Zr6MoWN12 in Cm (+1% uniaxial strain along [010]) was studied in PET-MAD-S 1.6 (machine-learned potential), where its volume equals 12 Å^3/atom.
tetragonal BaCuGa3 in I4mm, No. 107 ((001)-plane biaxial strain: +0.8%) was studied in r²SCAN, where its volume equals 21 Å^3/atom.
Within PET-OMat-S (machine-learned potential), tetragonal La2Fe2O3S2 in I4/mmm, No. 139 (ε_[110] = -2.4%, uniaxial) is found to have a volume of 17 Å^3/atom.
Within HSE06, monoclinic Ca2TiSnPN3 in Pm, No. 6 ((001)-plane biaxial strain: +2.4%) is found to have a volume of 16 Å^3/atom.
trigonal ordered WVS0.5Te3.5 in P3m1, No. 156 ((0001)-plane biaxial strain: +2%) was studied in rev-vdW-DF2, where its volume equals 25 Å^3/atom.
Within LDA, cubic Ru7Co in Fm-3m, No. 225 ((001)-plane biaxial strain: -0.8%) is found to have a volume of 13 Å^3/atom.
Within OFR2, tetragonal V4Mn in I4/m, No. 87 is found to have a volume of 12 Å^3/atom.
monoclinic CBr4 in C2/c (at 6 GPa) was studied in r2SCAN+rVV10, where its volume equals 22 Å^3/atom. In the lab, CBr4 (C2/c) at ambient pressure shows a volume of 31.88 Å³/atom (diffraction).